crystal, space group, case, theory, remark, result, measured
CdHg3S2TeSe, Imm2, Imm2 order with 50% unlike pairs, DFT-PBEsol, -, energy relative to the Amm2 order -6.028 meV/atom, -
ZrO₅, No. 63, -, rev-vdW-DF2, -, density of states within about 0.4 eV of the Fermi level 0.781 states/eV per atom, -
RuAgPtNiAl₄, No. 47, -, rMS-RPBEl, -, density of states within about 0.2 eV of the Fermi level 0.279 states/eV per atom, -
CsCl-type PuSb, -, -, DFT (LDA), -, density of states within about 0.2 eV of the Fermi level 3.702 states/eV per atom; mean Fermi velocity 0.941 10⁵ m/s; spin polarisation near the Fermi level 76.06 %; largest spin moment on one atom 5.118 μB, "PuSb (Fm-3m): ordered moment = 0.75 μB (single crystal, for Pu, neutron diffraction)"
InAlO₃, No. 161, -, DFT-r2SCAN, -, calculated band gap 3.1 eV, -
ZrWS3Se, Pm, "+4.5% uniaxial strain along [001], other dimensions held", DFT-HSE06, -, calculated band gap 0.0 eV, -
CsAlS₂, No. 15, -2.25% strain applied along the [010] axis, DFT-PBEsol, -, volume 30 Å³ per atom, -
NaPbCoH₆, No. 216, -, DFT-HSE06, doubtful: it includes the strain energy of another functional's geometry, energy of formation 0.0 eV per atom, -
Li₈Se₃SO₁₆, No. 3, -, evGW0@PBEsol, -, calculated band gap 7.6 eV, -
CSe₂, No. 136, initial structure: P42/mnm, r2SCAN+rVV10, -, energy relative to the Pbcn structure 11.43 meV/atom, -
K5AgO2Se, P4/mmm, -, DFT-HSE06, -, calculated smallest direct gap 2.836 eV; hole mass (harmonic mean over directions) 1.961 m_e; shear modulus (Hill average) 11.56 GPa; Young's modulus (Hill average) 30.10 GPa; elastic constant C11 46.28 GPa; elastic constant C12 8.33 GPa, -
SnPt₂SSe₅, No. 156, (0001) in-plane biaxial strain of -2.4%, rev-vdW-DF2, -, "energy relative to the unstrained cell 11.59 meV/atom; mean in-plane stress, positive in tension -3.559 GPa", -